Computed values

Within SevenNet-0 (machine-learned potential), Zn2Cd6S7Se (space group P3m1) is found to have a V/N of 25.1 A^3/atom.

LaGaAsBi (space group C2221) was studied in r²SCAN-L (remark: doubtful: it includes the strain energy of another functional's geometry), where its heat of formation equals -0.78 eV/atom.

Within HSEsol, Zn3STe2 (space group C222) (-2.25% biaxial strain in the (001) plane, other dimensions held) is found to have a calculated lowest direct band-gap energy E_dir of 1.251 eV.

C6H18Si2Po (space group C2/c) was studied in r²SCAN+rVV10, where its electron band mass equals 0.47 mₑ.

Mg2PbSe2Te (space group Cmc21) (fixed Mg2CdSe2Te cell) was studied in LMBJ, where its orientationally averaged effective hole mass (harmonic average) equals 0.960 mₑ.

Ba2Rh2Zn (space group R-3m) ((10-10) biaxial strain, ε = -0.8%) was studied in vdW-DF-C09, where its calculated band gap equals 0.00 eV.

CsBaHgBi (space group F-43m) was studied in DFT (r2SCAN), where its electron band mass equals 0.19 mₑ.

Within hybrid DFT (HSE06), ordered In0.6Al0.2Ga0.2P0.2As0.8 (space group C2) ((100) biaxial strain, ε = -1.5%) is found to have a calculated lowest direct band-gap energy E_dir of 1.194 eV and a ΔE vs. the undeformed cell of 4.563 meV/atom.

kesterite Cu2ZnGeS4 (space group I-4) was studied in HSE12s, where its calculated lowest direct band-gap energy E_dir equals 2.337 eV, its orientationally averaged effective hole mass (harmonic average) equals 0.573 mₑ, its modulus of rigidity (Hill average) equals 34.84 GPa, its Hill Young's modulus E_H equals 90.35 GPa, its second-order elastic constant C11 equals 101.8 GPa and its second-order elastic constant C12 equals 57.19 GPa. In experiments on it, the band gap is 2.25 eV (single crystal, spectroscopic ellipsometry at room temperature).

Within MS0, CePtGa2 (space group Cmcm) (remark: doubtful: the average over energy may be far from the value at the Fermi level itself, and can even change the other way) is found to have a density of electronic states g(E) within roughly 0.2 eV on either side of the Fermi level of 0.954 states/eV per atom.

KSnAs (space group P63mc) ((10-10) biaxial strain, ε = -2%) was studied in GW (G₀W₀@PBEsol), where its calculated lowest direct band-gap energy E_dir equals 0.539 eV.

Pb3In2Zn2P4 (space group P-3m1) was studied in AM05, where its density of electronic states g(E) within roughly 0.4 eV on either side of the Fermi level equals 0.288 states/eV per atom.